Computed values

* CeNi2Al3 [No. 191]: RPBE lattice parameter a 5.334 Å, cell parameter along the c axis 4.077 Å; vs experimental value: a = 5.329, c = 4.052 Å (polycrystal, powder X-ray diffraction)
* NiO [Fm-3m]: vdW-DF3-opt2 lattice parameter a 4.156 Å; vs experimental value: a = 4.177 Å (fcc)
* L21 Co2MnSn: r²SCAN lattice parameter a 5.951 Å; vs experimental value: a = 5.984 Å
* Ni2TiAl [Fm-3m]: rev-vdW-DF2 lattice parameter a 5.865 Å; vs experimental value: a = 5.87 Å (Cu2AlMn type (L21))
* Ruddlesden-Popper Sr2TiO4: revPBE+D3 lattice parameter a 3.890 Å, cell parameter along the c axis 12.576 Å; vs experimental value: a = 3.88, c = 12.6 Å (K2NiF4 type, X-ray diffraction)
* H3PO4 [P21/c]: rVV10 lattice parameter a 5.752 Å, b-axis lattice constant 4.791 Å, cell parameter along the c axis 11.444 Å, β 94.65 deg
* alpha-TeO2 [No. 92]: r2SCAN+D3 lattice parameter a 4.802 Å, cell parameter along the c axis 7.639 Å; vs experimental value: a = 4.81, c = 7.613 Å (paratellurite, tetragonal)
* zircon-type LuVO4 [I41/amd]: AM05 lattice parameter a 7.034 Å, cell parameter along the c axis 6.183 Å; vs experimental value: a = 7.027, c = 6.231 Å (295 K, powder XRD)
* Fe2(SeO3)3 [No. 176]: PBEsol lattice parameter a 7.913 Å, cell parameter along the c axis 7.331 Å; vs experimental value: a = 7.872, c = 7.326 Å (293 K, diffraction)
* Fe3Al2Si4 [Cmcm]: rev-vdW-DF2 lattice parameter a 3.641 Å, b-axis lattice constant 12.187 Å, cell parameter along the c axis 10.054 Å; vs experimental value: a = 3.669, b = 12.385, c = 10.147 Å (293 K, diffraction, on the paper's own axes)
* terbium iron garnet (Tb3Fe5O12): r2SCAN+D4 lattice parameter a 12.347 Å; vs experimental value: a = 12.434 Å (garnet, 290 K, neutron powder diffraction)
* perovskite KMgF3 [Pm-3m]: HSEsol lattice parameter a 3.958 Å; vs experimental value: a = 3.973 Å (perovskite)